Simulation summary

HfC (space group P63/mmc); GGA-PBE; cell volume per atom 15 A^3/atom
Sr2SnZrO6 (space group Amm2), at 2 GPa; SevenNet-l3i5 (machine-learned potential); cell volume per atom 14 A^3/atom
rocksalt LiBr (space group Fm-3m); GGA-PBEsol; cell volume per atom 20 A^3/atom; vs observed: volume = 20.81 Å³/atom (diffraction)
LuFeCo4Al7 (space group Imm2); GGA-PBE; unit cell dimension a 5.060 Å; cell parameter along the b axis 8.449 Å; lattice parameter c 8.439 Å
SrTiO3 (space group P4mm), at 1.5 GPa; rigid-ion Morse (force field); cell volume per atom 12 A^3/atom; vs observed: SrTiO3 (Pm-3m) at ambient pressure: volume = 11.85 Å³/atom (diffraction)
Cd7S6Se (space group R3m), -1.5% biaxial strain in the (0001) plane, other dimensions held; PET-OMAD-S (machine-learned potential); total energy per atom referenced to zero strain 4.852 meV atom⁻¹; mean in-plane stress σ∥ (positive = tensile) -2.117 GPa
Mo2RuCuAl8 (space group Pmm2), +2% biaxial strain in the (001) plane, other dimensions held; GGA-PBE; calculated E_gap 0.0 eV
GeIn3SbSe7 (space group P3m1), -2.25% biaxial strain in the (0001) plane; rVV10; lattice strain Δd/d0 of the (0001) planes 2.401 %
MgHgSeTe (space group R3m); GGA-PBEsol; cell volume per atom 30 A^3/atom
NbZrO4 (space group Pmn21); SevenNet-l3i5 (machine-learned potential); Voigt–Reuss–Hill shear modulus 64.05 GPa; VRH Young's modulus 173.5 GPa; Hill-averaged Poisson ratio 0.355; speed of sound (longitudinal, polycrystalline) 7.290 km/s; transverse sound velocity vt of the polycrystalline aggregate 3.459 km/s; Debye characteristic temperature from elastic data 494.9 K
SbFeO3 (space group R3m), +0.75% uniaxial strain along [0001]; r2SCAN+rVV10; me* 2.78 mₑ
Ga2CS (space group P3m1), +2% biaxial strain in the (0001) plane; PBE+D3; calculated min. direct gap 0.892 eV
Pt4GeSi3 (space group Pm), +1% uniaxial strain along [010], other dimensions held; GGA-PBE; DOS within ~0.2 eV of EF 0.248 states/eV per atom; total energy per atom referenced to zero strain 1.037 meV atom⁻¹; uniaxial stress (+ tensile, − compressive) 2.170 GPa
Sb2SeTe2, sheet, +2.4% biaxial strain in its plane; DFT-LDA; hole conductivity effective mass (directional harmonic mean) 0.514 mₑ
RhAuPb4 (space group I422), -0.8% uniaxial strain along [110]; GGA-PBEsol; cell volume per atom 23 A^3/atom
Cu2InGaO4 (space group P2/m); DFT-LDA; cell volume per atom 12 A^3/atom
Mo2Se3Te (space group P3m1), +0.75% uniaxial strain along [0001]; PBE+D3(BJ); unit cell dimension a 3.330 Å; lattice parameter c 13.06 Å; D_calc 7.365 g/cm^3; average nearest-neighbor distance ⟨dNN⟩ 2.563 Å; minimum first-shell distance around Te 2.704 Å; largest Te–ligand distance in the first coordination shell 2.704 Å
PbSiGe2 (space group P-4m2), -1% uniaxial strain along [110]; GGA-PBEsol; cell volume per atom 26 A^3/atom
ordered Sn0.5Si0.5O2 (space group Pmma), at 1.5 GPa; GLLB-SC (remark: doubtful); hole conductivity effective mass (directional harmonic mean) 1.650 mₑ
Pb3Si3N8 (space group Pm); GGA-PBEsol; calculated E_gap 0.0 eV
AlSb (space group I-4m2); DFT-LDA; calculated E_gap 0.0 eV; vs observed: AlSb (F-43m): band gap = 1.6 eV (300 K)
Zn3S2Se (space group P3m1); HSE06@PBE; calculated E_gap 2.6 eV
ZrGe3O8 (space group Cm); GGA-PBEsol; cell volume per atom 12 A^3/atom
ScInAl2N4 (space group P-42m); GGA-PBE; calculated E_gap 2.3 eV